Simulation summary

Formula	Space group	System	Functional	Remark	Calculated band gap [eV]	experiment
tantalum tetratelluride (TaTe4)	P4/mcc	(110) slab, 9.2 Å thick layer	HSE06	doubtful: the step to a band edge, which was taken from another method's bands, may not hold here	0.00	bulk TaTe4 (P4/mcc): band gap 0 eV (metallic, no gap)
CdZn2Se3	P6_3mc	(10-10) slab, 10.6 Å thick layer	PBE	-	1.42	-
TlBiSeTe	R3m	-	HSEsol	-	0.25	-
SrCaSbI	P4/mmm	(110) surface, 9.9 Å film	PBE+D3(BJ)	-	0.45	-
Li2PdO2	Immm	(010) slab, 7.6 Å thick layer	HSE06@PBE	-	2.90	-
PdTeSe	P2_13	-	HSE06	-	0.00	-
HfSTe	-	two-dimensional structure	SCAN	-	0.00	-
YGa3	P6_3/mmc	(0001) slab, 4.5 Å thick layer	PBEsol	-	0.00	-
Cs2AgTiF6	Fm-3m	-	LDA	-	0.00	-
NaCl-type sodium hydride	-	(001) slab, 21.5 Å thick layer	HSE06@PBE	-	4.09	-
rutile tin(IV) oxide	-	-	HSE06@PBE	-	2.76	band gap 3.47 eV (298 K)
Nb2P2SeS	Imm2	-	r²SCAN	-	0.00	-